crystal & symmetry & functional & V/N [A^3/atom] & observed \\
\hline
sodium hydroxide & #4 & r2SCAN+rVV10 & 9 & NaOH (P21/m): volume = 10.98 Å³/atom (diffraction) \\
SrCuScTe3 (strontium copper scandium telluride) & #63 & r2SCAN+rVV10 & 28 & - \\